Computed values

HSE06 gives ZrAg2MgSe4 (space group No. 82) (under biaxial strain of +3.6% in the (001) plane) a theoretical minimum direct band gap of 2.997 eV, a hole effective mass (harmonic mean over directions) of 1.072 m₀, an energy difference ΔE with respect to the unstrained lattice of 7.178 meV per atom and a direction-averaged in-plane stress σ_ip (positive for tension) of 1.142 GPa. In the lab, ZrO2 (monoclinic, P21/c) shows a smallest direct gap of 5.3 eV (electron energy loss spectroscopy). PBEsol predicts that rutile-type ZrO2 (space group P42/mnm) has a theoretical minimum direct band gap of 3.587 eV. HSE06+D3 gives C34H44 (space group No. 2) (at 1.5 gigapascals) a theoretical minimum direct band gap of 2.107 eV. evGW@r2SCAN predicts that ZnBa3P2O (space group No. 123) (at 4.5 gigapascals) has a theoretical minimum direct band gap of 1.296 eV. HSE06 gives TaBiSe4 (space group No. 52) a theoretical minimum direct band gap of 0.195 eV. HSE06 predicts that CaB2S4 (space group No. 66) has a theoretical minimum direct band gap of 3.319 eV. HSE06 gives BaSeP2O8 (space group No. 12) (biaxially strained by -4.5% in the (001) plane, cell otherwise fixed) a theoretical minimum direct band gap of 4.334 eV, an energy difference ΔE with respect to the unstrained lattice of 38.66 meV per atom and a direction-averaged in-plane stress σ_ip (positive for tension) of -10.13 GPa. HSE12 gives WMo2S5Te (space group P3m1) a theoretical minimum direct band gap of 1.268 eV. Measurements on Bi2HgS4 (C2/m) find a band gap of 1.41 eV (powder, diffuse reflectance). RS-DDH gives grumiplucite (Bi2HgS4) a theoretical minimum direct band gap of 1.750 eV. PBE0-1/3 predicts that C28H10F8Se4 (space group No. 14) (same cell size and shape as C28H10F8S4) has a theoretical minimum direct band gap of 3.247 eV. HSE06 predicts that Mg2Pb5Se2Te5 (space group No. 160) (biaxially strained by +1.5% in the (0001) plane, cell otherwise fixed) has a theoretical minimum direct band gap of 1.025 eV, an energy difference ΔE with respect to the unstrained lattice of 4.290 meV per atom and a direction-averaged in-plane stress σ_ip (positive for tension) of 1.474 GPa. r2SCAN0+SOC gives HgMgCd4Se4Te2 (space group No. 25) (at 1.5 gigapascals) a theoretical minimum direct band gap of 1.922 eV. r2SCAN+rVV10 predicts that PtSrS2O (space group No. 63) has a theoretical minimum direct band gap of 0.753 eV. DD-RSH-CAM gives Ba3SnO5 (space group P-43m) a theoretical minimum direct band gap of 3.838 eV. PBEsol gives Ba2NaO6At (space group No. 225) a theoretical minimum direct band gap of 1.051 eV. r2SCAN0 gives delafossite CuAlO2 (space group R-3m) (+1% uniaxial strain along [0001]) a theoretical minimum direct band gap of 4.988 eV.